Hg1 K1 P1 Sr1 (F4̄3m) by DFT-HSE06 => calculated lowest direct band-gap energy E_dir 1.447 eV
Al1 Cl6 Rh1 (C2) by r²SCAN+D3(BJ) (remark: doubtful) => hole effective mass (harmonic mean over directions) 2.443 mₑ
chalcopyrite CdGeP2 (I-42d), +0.5% biaxial strain in the (001) plane by PET-OMat-S (machine-learned potential) => lowest zone-centre optic mode frequency (negative when imaginary) 62.61 cm-1
Cd1 Cu2 Se4 Si1 (Pmn2₁), +2% uniaxial strain along [010] by DFT-r2SCAN => total energy per atom referenced to zero strain 1.871 meV/atom, stress along the uniaxial loading direction (positive for tension) 1.343 GPa
Hg1 Mg3 S4 (P4̄3m), -2.25% uniaxial strain along [001] by DFT (LDA) => total energy per atom referenced to zero strain 0.984 meV/atom, stress along the uniaxial loading direction (positive for tension) -0.560 GPa
Mg1 O3 Pd1 (R3̄) by DFT-PBEsol => static refractive index n(0) averaged over directions 2.686
PbCd2SeTe2 (Cm) by DFT-PBEsol => lowest zone-centre optic mode frequency (negative when imaginary) 20.71 cm-1, direction-averaged optical dielectric constant 8.672, static refractive index n(0) averaged over directions 2.945
Cr1 O4 Sn1 (Cmmm) by SOGGA => net spin moment 0.33 Bohr magnetons per atom
Se4 Sn3 Te2 (P3m1) by r²SCAN+rVV10 => calculated bandgap energy 0.00 eV
Ba1 Lu1 Te2 (P4/mmm), on the lattice of BaLaTe2 by optB86b-vdW => DOS within ~0.2 eV of EF 0.640 states/eV per atom, average vF 5.098 10⁵ m/s
As2 In5 P2 Sb1 (Imm2) by PET-OMAD-S (machine-learned potential) => elastic Debye temperature θD 234.6 K
Cs2 F4 Nb1 (I4/mmm) by DFT-PBEsol => mean atomic volume 19.4 A^3/atom
Br2 Li1 Rb1 (Immm) by WC (remark: doubtful: it includes the strain energy of another functional's geometry) => formation energy per atom -1.75 eV atom⁻¹
In1 La1 Li4 (Cmmm) by PET-OMAD-S (machine-learned potential) (remark: without LO-TO splitting) => highest phonon wavenumber at q = 0 (without LO–TO splitting) 405 cm-1
α-WP₂, +3% uniaxial strain along [100] by DFT-r2SCAN => lattice parameter a 8.737 angstrom, lattice parameter b 3.184 angstrom, cell length c 7.460 angstrom, theoretical density 9.086 g/cm³, mean distance to the closest neighbouring atom 2.410 angstrom, min. P–1NN distance 2.223 angstrom; vs observed: WP2 (alpha, monoclinic OsGe2-type, C2/m): a = 8.49, b = 3.162, c = 7.456 Å (single crystal, single-crystal X-ray diffraction, on the paper's own axes); unstrained WP2 (α, C2/m): density 9.3 g/cm³
Ga2BiSbO8 (Immm) by DFT-PBEsol (remark: without LO-TO splitting) => highest phonon wavenumber at q = 0 (without LO–TO splitting) 722 cm-1
K2 Na2 Se4 Zr1 (C2/m) by DFT-PBEsol => mean atomic volume 28.6 A^3/atom
Ge1 Pt1 Sr2 (Amm2) by DFT-r2SCAN => DOS within ~0.2 eV of EF 0.518 states/eV per atom, average vF 3.716 10⁵ m/s, free-carrier plasma energy averaged over all directions 2.962 eV, orientation-averaged ρλ product 27.71 10⁻¹⁶ Ω m²
WVSi2C4 (P3m1) by DFT-PBEsol => formation energy per atom 0.12 eV atom⁻¹
Au1 I7 Sn2 (P1̄) by MACE-MPA-0+D3(BJ) (machine-learned potential) => shear modulus (VRH average) 6.93 GPa, aggregate Young's modulus Y (VRH) 17.78 GPa, maximum phonon frequency at Γ (simulation cell) 171.1 cm-1, polycrystalline Poisson's ratio ν (Hill average) 0.282, longitudinal acoustic velocity (polycrystalline average) 1.981 km s⁻¹, speed of sound (shear waves, polycrystal) 1.091 km s⁻¹
Ca1 Pb1 Sr2 Te4 (P2/m) by optB88-vdW (remark: doubtful: it includes the strain energy of another functional's geometry) => formation energy per atom -1.46 eV atom⁻¹
Ta2PtAg3 (R-3m) by DFT-PBEsol (remark: without LO-TO splitting) => highest phonon wavenumber at q = 0 (without LO–TO splitting) 342 cm-1
Ca3Cd (Pm-3m) by r²SCAN-L (remark: doubtful) => average vF 3.130 10⁵ m/s
C5 Ti1 W4 (P6̄m2) by DFT-r2SCAN (remark: doubtful: two programs disagree under PBEsol) => DOS within ~0.2 eV of EF 0.285 states/eV per atom, max. atomic spin moment ms 0.380 Bohr magnetons
chalcopyrite ZnSiP2 (I-42d), at 5 GPa by DFT-r2SCAN => relative change in volume ΔV/V0 -4.690 %
Al1 Nb1 Ni2 (P6₃/mmc) by DFT-PBEsol (remark: doubtful) => bulk resistivity at room temperature 62.3 μΩ cm
As1 In4 N1 P2 (R3m), at 6 GPa by DFT-PBEsol => mean atomic volume 21.8 A^3/atom
ZnSbI (Cmcm) by r²SCAN+rVV10 => conduction-band effective mass 0.19 mₑ
As1 Au1 Na1 Rb1 (Ama2) by DFT-HSE06 => calculated bandgap energy 1.53 eV
ThCr2Si2-type SrCo₂Si₂, +0.5% biaxial strain in the (001) plane by SOGGA => DOS within ~0.2 eV of EF 0.490 states/eV per atom, total energy per atom referenced to zero strain 0.575 meV/atom, mean biaxial stress (tension positive) 1.041 GPa
Ga1 Mo1 Ni2 (P4/mmm), on the lattice of MoNi2Al by r²SCAN+SOC (remark: doubtful) => average vF 3.501 10⁵ m/s
Al1 Pt1 W6 (Pm3̄) by optPBE-vdW => DOS within ~0.2 eV of EF 0.450 states/eV per atom